{"compound": "tetragonal zirconium niobium nitride ZrNbN", "space_group": "P4/nmm", "system": "neutral N vacancy, nitrogen-rich environment", "method": "DFT-r2SCAN", "formation energy [eV]": 3.72}
{"compound": "(01-12)-oriented rhombohedral bismuth scandium sulfide BiScS3 surface", "space_group": "R3c", "method": "DFT-r2SCAN", "surface energy [J/m2]": 0.39}
{"compound": "SrNb2O6", "space_group": "P21/c", "method": "DFT-r2SCAN", "bulk modulus [GPa]": 120}
{"compound": "monoclinic lithium zinc tin sulfide Li2ZnSnS4", "space_group": "Pc", "system": "start: r²SCAN", "method": "G0W0@r²SCAN", "least direct gap by G0W0 from r2SCAN [eV]": 3.99, "excess of the least direct gap over the band gap by G0W0 from r2SCAN [eV]": 0.00, "measured": "band gap 2.87 eV (powder, diffuse reflectance)"}
{"compound": "trigonal magnesium indium sulfide Mg2In2S5", "space_group": "P3m1", "method": "r²SCAN+rVV10", "exfoliation energy [meV/Å²]": 39.5, "exfoliation energy without the dispersion term [meV/Å²]": 25.3}
{"compound": "(103)-oriented tetragonal intermetallic LiTi2Al3 surface", "space_group": "P4/mmm", "system": "slab: large", "method": "DFT-r2SCAN", "adsorption energy of O by r2SCAN [eV]": -2.827}
{"compound": "tetragonal ordered BeGe0.5Si0.5N2", "space_group": "I-4", "method": "the study of doping limits (r²SCAN+rVV10, against HSE06's band edges)", "n-type doping limit below the conduction-band bottom [eV]": 1.27}
{"compound": "(210)-oriented Ti3P-type Ta3Si surface", "method": "DFT-PBEsol", "work function [eV]": 3.96}
{"compound": "FeIr4", "space_group": "I4/m", "method": "DFT-r2SCAN", "volume [Å³/atom]": 13.8}
{"compound": "tetragonal lithium gallium tin selenide LiGaSnSe4", "space_group": "I-4", "method": "an optimally tuned hybrid with spin-orbit coupling", "calculated band gap [eV]": 2.96}
{"compound": "orthorhombic CaZrO3", "space_group": "Pnma", "method": "DFT-r2SCAN", "shear modulus [GPa]": 94, "Young's modulus [GPa]": 236, "measured": "Young's modulus 180 GPa (ceramic)"}
{"compound": "rhombohedral zirconium gallium carbide Zr5Ga2C3", "space_group": "R-3m", "method": "DFT-r2SCAN", "elongation of the equilibrium shape": 1.14, "flatness of the equilibrium shape": 1, "share of the equilibrium shape on its main form of face [%]": 44, "mean surface energy of the equilibrium shape [J/m²]": 1.93, "formation energy of a 5 nm particle [eV per atom]": -0.627, "sphericity of the equilibrium shape": 0.92}